Within DFT (PBEsol), trigonal CdZnSSe [P3m1, No. 156] (+1.5% biaxial strain in the (0001) plane, other dimensions held) is found to have a reciprocal of the direction-averaged inverse hole effective mass of 0.288 m_0, an E_strain of 3.796 meV atom⁻¹ and a half-trace of the in-plane stress tensor (compression negative) of 1.917 GPa.
Within PBE+U, orthorhombic Na3PdMnO4 [Cmcm, No. 63] is found to have an enthalpy of formation of -1.59 eV per atom.
Within DFT (PBE), zinc-blende indium monoantimonide [F-43m, No. 216] (-1% uniaxial strain along [001]) is found to have an average volume per atom of 36.0 Å^3/atom. In the lab, unstrained InSb (F-43m) shows a volume of 33.85 Å³/atom (diffraction).
Within WC, triclinic ScInN2 [P-1, No. 2] (remark: doubtful) is found to have a reciprocal of the direction-averaged inverse hole effective mass of 0.642 m_0.
cubic NaMnH3 [Pm-3m, No. 221] (-0.75% biaxial strain in the (111) plane) was studied in DFT (PBEsol) (remark: not the ground state), where its maximum local spin moment equals 3.750 μB, its E_strain equals 0.466 meV atom⁻¹ and its half-trace of the in-plane stress tensor (compression negative) equals -0.830 GPa.
CoAg [P-6m2] was studied in DFT-LDA, where its net spin moment equals 0.83 μB per atom.
PbSnS2 [P4/mmm] (on the lattice of PbSnSe2) was studied in DFT-LDA, where its compression modulus equals 41 GPa.
Within DFT (PBEsol), monoclinic In4AlNAs4 [Cm, No. 8] is found to have an enthalpy of formation of -0.15 eV per atom.
Within PET-MAD-S 1.6 (machine-learned potential), monoclinic IrPtSi2 [P21/m, No. 11] (-1.5% biaxial strain in the (100) plane) is found to have an average volume per atom of 14.4 Å^3/atom.
orthorhombic CoCuSi2 [Pmc21, No. 26] was studied in DFT (PBEsol), where its N(E) within ~0.2 eV of EF equals 0.298 states/eV per atom.
rhombohedral Cd3Be2S5 [R3m, No. 160] was studied in PBE+U, where its computed Eg^dir equals 1.610 eV.
Within vdW-DF-cx, trigonal AuBNBr [P3m1, No. 156] (on the lattice of AuBNCl) is found to have an average vF of 1.978 10⁵ m/s.
Within DFT (PBEsol), tetragonal Hf2TiSiO8 [I-4m2, No. 119] (+1.2% uniaxial strain along [110]) is found to have an average volume per atom of 11.3 Å^3/atom.
NaVO2 [C2/m] was studied in PET-OMat-S (machine-learned potential) (remark: doubtful: the cell is unstable against strain in DFT), where its isotropic shear modulus μ (Hill approximation) equals 51.32 GPa, its Hill-averaged Young's modulus equals 133.4 GPa, its Hill-averaged Poisson ratio equals 0.300, its longitudinal wave speed cL in a polycrystal equals 6.720 km/s, its polycrystalline transverse sound velocity equals 3.594 km/s and its Debye characteristic temperature from elastic data equals 536.3 K.
AlCl3 [Pm-3m] was studied in DFT (PBE), where its average volume per atom equals 25.8 Å^3/atom. In experiments on AlCl3 (C2/m), the volume is 22.09 Å³/atom (diffraction).
Co2Au3In3 [P3m1] (+3% uniaxial strain along [0001]) was studied in r2SCAN+rVV10, where its net spin moment equals 0.44 μB per atom.
Within MACE-MPA-0 (machine-learned potential), tetragonal MgCuO2 [I41/amd, No. 141] is found to have an enthalpy of formation of -1.69 eV per atom.
Within DFT (PBE), cubic Mg3CdO4 [Pm-3m, No. 221] is found to have a computed band gap of 1.07 eV.
Within DFT (PBEsol), an atomically thin sheet of ScTeCl (-1% uniaxial strain along a shortest lattice vector) is found to have a VBM depth below vacuum of 6.98 eV.
Within DFT (PBE), Os2MgZn4Ga [R-3m] is found to have a unit-cell edge length a of 4.357 Å, a c lattice constant of 21.45 Å, a density ρ of 10.40 g cm⁻³ and a mean nearest-neighbour (NN) spacing of 2.651 Å.
Within HSE06@PBE, hexagonal InAlO3 [P63/mmc, No. 194] (+0.5% biaxial strain in the (0001) plane) is found to have a computed band gap of 3.94 eV.
Within r2SCAN meta-GGA, orthorhombic aluminum orthotantalate [Cmc21, No. 36] (remark: doubtful) is found to have an electron effective mass m* of 2.09 m_0.
antiperovskite Co3InN was studied in rSCAN (remark: doubtful: it includes the strain energy of another functional's geometry), where its enthalpy of formation equals -0.02 eV per atom.
Within DFT (PBE), hexagonal MnCo3 [P-6m2, No. 187] is found to have a free-carrier plasma energy in the c direction of 4.604 eV, an orientationally averaged ρλ figure of merit of 5.660 10⁻¹⁶ Ω m², an in-plane ρλ product of 4.877 10⁻¹⁶ Ω m² and a ρλ along the c-axis of 8.339 10⁻¹⁶ Ω m².